Simulation summary

r2SCAN run on MoOs₂B in P6̄m2 finished: volume = 12.6 Å³ per atom
r2SCAN+U run on Co₂UO₆ in P3̄1m finished: volume = 10.4 Å³ per atom
HSE06 run on BaCuSeF in Cmme finished: volume = 22.7 Å³ per atom
r2SCAN run on Mn₄BeB₃ in Pm finished: volume = 8.7 Å³ per atom
r2SCAN run on ZnW₃N₅ in Cm finished: volume = 10.5 Å³ per atom
r2SCAN run on Nb₄Tc₃Si in P4mm finished: volume = 15.9 Å³ per atom
r2SCAN+D4 run on TeClF₅ in Cc finished: volume = 17.7 Å³ per atom
r2SCANh run on AcO(NO3) in Pmmn finished: volume = 13.9 Å³ per atom
r2SCAN run on SiAs₂ in P4̄2m finished: volume = 22.2 Å³ per atom [experimental value: SiAs2 (Pa-3): volume = 18.21 Å³/atom (diffraction)]
r2SCAN run on SrVTcB6 in Imm2 finished: volume = 10.2 Å³ per atom
r2SCAN run on CaTi₂O₅ in P1̄ finished: volume = 12.4 Å³ per atom
r2SCAN run on CoNiB₂ in Pmc2₁ finished: volume = 7.8 Å³ per atom